Calculated properties

Q: What does GGA-PBE give for Si?
A: The Poisson's ratio (Hill average) is 0.215, the Vickers hardness (empirical estimate) is 9.466 GPa, the longitudinal speed of sound in a polycrystal is 8.696 km/s, the transverse speed of sound in a polycrystal is 5.242 km/s and the elastic Debye temperature is 631.1 K.
Experimentally, it has a Poisson's ratio of 0.22 (diamond, single crystal), a Knoop hardness of 1150 kgf/mm² (diamond, 300 K), a longitudinal speed of sound of 8429 m/s, a transverse speed of sound of 5.3 km/s (cubic) and a Debye temperature of 645 K (cubic, single crystal).

Q: What does PET-OMAD-S (machine-learned potential) give for B2 MgAu?
A: The Poisson's ratio (Hill average) is 0.335, the longitudinal speed of sound in a polycrystal is 3.464 km/s, the transverse speed of sound in a polycrystal is 1.726 km/s and the elastic Debye temperature is 223.2 K.

Task: estimate the GGA-PBEsol result for cubic Laves phase CaNi$_2$.
Answer: Poisson's ratio (Hill average) 0.302, longitudinal speed of sound in a polycrystal 5.312 km/s, transverse speed of sound in a polycrystal 2.828 km/s and elastic Debye temperature 383.7 K

Q: What does GGA-PBEsol give for c-BN (under an applied pressure of 4 GPa)?
A: The Poisson's ratio (Hill average) is 0.128, the longitudinal speed of sound in a polycrystal is 16.17 km/s, the transverse speed of sound in a polycrystal is 10.56 km/s and the elastic Debye temperature is 1916 K.
Measurements on BN (cubic, F-43m) at ambient pressure find a Poisson's ratio of 0.12 (polycrystal, 298 K). Measurements on BN (zinc blende, F-43m) at ambient pressure find a transverse speed of sound of 11200 m/s (orientational average, inelastic X-ray scattering). Measurements on BN (zincblende, F-43m) at ambient pressure find a longitudinal speed of sound of 16420 m/s, or 16.42 km/s (orientational average, from measured elastic moduli) and a Debye temperature of 1700 K.

Task: estimate the GGA-PBEsol result for InSb (under an applied pressure of 6 GPa).
Answer: Poisson's ratio (Hill average) 0.367, longitudinal speed of sound in a polycrystal 3.933 km/s, transverse speed of sound in a polycrystal 1.805 km/s and elastic Debye temperature 192.5 K
Experiment gives InSb (F-43m) at ambient pressure a Poisson's ratio of 0.298 (isotropic average of measured elastic constants), a longitudinal speed of sound of 3.4 km/s and a transverse speed of sound of 1.91 km/s (293 K). Experiment gives InSb (zincblende, F-43m) at ambient pressure a Debye temperature of 203 K (300 K).

Q: What does PET-OMAD-S (machine-learned potential) give for rock-salt MgS [Fm-3m]?
A: The Poisson's ratio (Hill average) is 0.197, the longitudinal speed of sound in a polycrystal is 7.296 km/s, the transverse speed of sound in a polycrystal is 4.482 km/s and the elastic Debye temperature is 568.8 K.

Q: What does GGA-PBEsol give for AlSb (under an applied pressure of 2 GPa)?
A: The Poisson's ratio (Hill average) is 0.300, the longitudinal speed of sound in a polycrystal is 4.814 km/s, the transverse speed of sound in a polycrystal is 2.574 km/s and the elastic Debye temperature is 280.8 K.
Measurements on AlSb (F-43m) at ambient pressure find a Poisson's ratio of 0.26 (polycrystal, 298 K), a longitudinal speed of sound of 4.85 km/s (298 K) and a transverse speed of sound of 2.84 km/s. Measurements on AlSb (zincblende, F-43m) at ambient pressure find a Debye temperature of 292 K (300 K).

Q: What does GGA-PBEsol give for WMoN2 [Pmm2]?
A: The Poisson's ratio (Hill average) is 0.312, the longitudinal speed of sound in a polycrystal is 6.902 km/s, the transverse speed of sound in a polycrystal is 3.610 km/s and the elastic Debye temperature is 558.2 K.

Q: What does GGA-PBEsol give for NbFeSb [No. 216]?
A: The Poisson's ratio (Hill average) is 0.295, the longitudinal speed of sound in a polycrystal is 5.844 km/s, the transverse speed of sound in a polycrystal is 3.149 km/s and the elastic Debye temperature is 407.0 K.
In experiments on it, the Debye temperature is 375 K (polycrystal, calorimetric, C/T vs T² fit below 11 K).

Q: What does GGA-PBEsol give for Li$_2$O [No. 225] (under an applied pressure of 10 GPa)?
A: The Poisson's ratio (Hill average) is 0.209, the longitudinal speed of sound in a polycrystal is 10.26 km/s, the transverse speed of sound in a polycrystal is 6.221 km/s and the elastic Debye temperature is 1056 K.

Task: estimate the GGA-PBEsol result for rock-salt NaF [Fm-3m].
Answer: Poisson's ratio (Hill average) 0.234, longitudinal speed of sound in a polycrystal 5.712 km/s, transverse speed of sound in a polycrystal 3.365 km/s and elastic Debye temperature 477.9 K
Experimentally, it has a Poisson's ratio of 0.24 (single crystal, 300 K, isotropic average of handbook single-crystal elastic constants), a longitudinal speed of sound of 5.66 km/s (cubic, single crystal, 298 K), a transverse speed of sound of 3.34 km/s (rock salt, polycrystal) and a Debye temperature of 492 K (NaCl structure, 298 K, from elastic constants).

Q: What does GGA-PBEsol give for InB$_3$N$_4$ [No. 215] (-0.75% (001) biaxial strain)?
A: The Poisson's ratio (Hill average) is 0.274, the longitudinal speed of sound in a polycrystal is 9.584 km/s, the transverse speed of sound in a polycrystal is 5.344 km/s and the elastic Debye temperature is 889.7 K.